Compound & Symmetry & System & Theory & Remark & Result & measured \\
\hline
cubic In$_2$Ge$_2$O$_7$ & - & (110) plane strained biaxially by +1% & PBE & - & volume 11.1 Å³/atom & unstrained In2Ge2O7 (C2/m): volume 12.73 Å³/atom (300 K, diffraction) \\
Bi$_2$SnSe$_4$ & - & isolated sheet & rev-vdW-DF2 & - & formation energy -0.34 eV/atom & - \\
ZrHfSr$_2$N$_4$ & C2/m & [100] axis strained uniaxially by +1.5% & PET-OMat-S (machine-learned potential) & - & volume 14.7 Å³/atom & - \\
Si$_2$SnGe & P31m & -3% biaxial (0001) strain at constant perpendicular cell length & PBEsol & - & energy relative to the unstrained cell 26.06 meV/atom; mean in-plane stress, positive in tension -6.211 GPa & - \\
BN & P$\bar{6}$m2 & - & LDA & - & bulk modulus 144 GPa & BN (zinc blende, F-43m): bulk modulus 400 GPa (Brillouin scattering) \\
AgBiSe2 & P4/mmm & - & PET-OMat-S (machine-learned potential) & - & volume 25.5 Å³/atom & AgBiSe2 (R-3m): volume 24.77 Å³/atom (diffraction) \\
Mo$_2$Ti$_2$SeTe$_7$ & P3m1 & - & SevenNet-l3i5 (machine-learned potential) & doubtful: it includes the strain energy of another functional's geometry & formation energy -0.53 eV/atom & - \\
LiCu2Zn & P4/mmm & - & LDA & - & lowest optical phonon at the zone centre (negative if imaginary) 179.6 cm⁻¹ & - \\
Zn$_2$CdSeTe$_2$ & Cm & (010) plane strained biaxially by +2.4% & r2SCAN & - & volume 29.4 Å³/atom & - \\
In$_2$SbI & P6$_3$mc & (0001) plane strained biaxially by +2% & PBE+D3(BJ) & - & energy relative to the unstrained cell 4.305 meV/atom; mean in-plane stress, positive in tension 0.833 GPa & - \\
cotunnite-type CaF$_2$ & - & - & r2SCAN & doubtful: it includes the strain energy of another functional's geometry & formation energy -4.22 eV/atom & CaF2 (Fm-3m): formation enthalpy -1219.6 kJ/mol \\
rock-salt VN & Fm-3m & on the lattice of VC & LDA & - & density of states within about 0.2 eV of the Fermi level 0.831 states/eV per atom; mean Fermi velocity 4.445 10⁵ m/s; largest spin moment on one atom 0.000 μB & - \\